K2AgAuS2 [C2/m]; r²SCANh (remark: without LO-TO splitting); ω_max(Γ) 330 cm-1
Ba2Fe4OS5 [P21]; r²SCAN; density 4.19 g/cm³; energy relative to competing phases 41 meV/atom
RuIr2ZnGa2Ge2 [Pnn2], temperature: 300; Boltzmann equation in the hybrid HSE06; mean fractional phonon linewidth ⟨Γ/ω⟩ at room temperature from HSE06 2.3 %; relative coherence contribution to the lattice thermal conductivity at room temperature (BTE, HSE06) 23.42 %
V₈Th₅Sr₂O₃₂ [#81]; r²SCAN; density 5.99 g/cm³; energy relative to competing phases 11 meV/atom; cohesive energy 6.63 eV atom⁻¹
sodium yttrium bromide [#14]; r²SCAN; magnetization M 0.00 μB/atom
palladium(IV) oxide [#62]; r²SCAN+rVV10; density 7.11 g/cm³; energy relative to competing phases 18 meV/atom; cohesive energy 3.87 eV atom⁻¹ [experiment: PdO2 (rutile, P42/mnm): density 7.44 g/cm³ (powder, pycnometric)]
InGeSiP [#31]; r²SCAN+rVV10 (remark: without LO-TO splitting); ω_max(Γ) 459 cm-1
bixbyite indium sesquioxide; r²SCANh (remark: without LO-TO splitting); ω_max(Γ) 633 cm-1 [experiment: highest zone-centre phonon 636.2 cm⁻¹ (cubic bixbyite, single crystal, 10 K, Raman spectroscopy)]